Calculated properties

calcium magnesium palladium germanide CaMgPd2Ge2 (P-3m1)
functional: DFT-PBEsol
mean atomic volume: 18.4 Å³ per atom

Ba2CaNbO6 (C2/m)
functional: DFT-PBEsol
mean atomic volume: 15.0 Å³ per atom

CuInTeS (Cc)
functional: BEEF-vdW
mean atomic volume: 26.8 Å³ per atom

SbAlO2S (P4mm)
functional: DFT-r2SCAN
mean atomic volume: 14.7 Å³ per atom

Cd2SnGeP4 (I-4), +3.6% biaxial strain in the (100) plane
functional: DFT (LDA)
mean atomic volume: 23.6 Å³ per atom

intermetallic ZrTiPd (P4/mmm)
functional: DFT-PBEsol
mean atomic volume: 17.5 Å³ per atom

Zr8CuRuRh2 (I4/mmm)
functional: DFT-PBEsol
mean atomic volume: 18.6 Å³ per atom

Bi6O8S (R-3)
functional: DFT (LDA)
mean atomic volume: 17.1 Å³ per atom

ordered In0.5Ga0.5Bi (P3m1)
functional: SCAN
mean atomic volume: 34.6 Å³ per atom

Zr6WPt (I4/mmm), -2.4% uniaxial strain along [110]
functional: DFT-PBEsol
mean atomic volume: 19.8 Å³ per atom

intermetallic Ti4In3 (P6/mmm)
functional: DFT-PBEsol
mean atomic volume: 18.5 Å³ per atom

intermetallic CoPt8 (I4/mmm)
functional: DFT-PBEsol
mean atomic volume: 14.6 Å³ per atom

Pb5Te3SSe (Cm)
functional: DFT-r2SCAN
mean atomic volume: 32.3 Å³ per atom

famatinite Cu3SbS4 (I-42m), uniaxial strain ∥ [100]: +1%
functional: DFT-PBEsol
mean atomic volume: 19.0 Å³ per atom
lab value: unstrained Cu3SbS4 (I-42m): volume = 19.55 Å³/atom (diffraction)

intermetallic Ru3Al5 (Pmm2)
functional: PET-MAD-S 1.6 (machine-learned potential)
mean atomic volume: 14.2 Å³ per atom

nickel indium antimonide Ni6InSb (P-6m2)
functional: DFT-r2SCAN
mean atomic volume: 12.5 Å³ per atom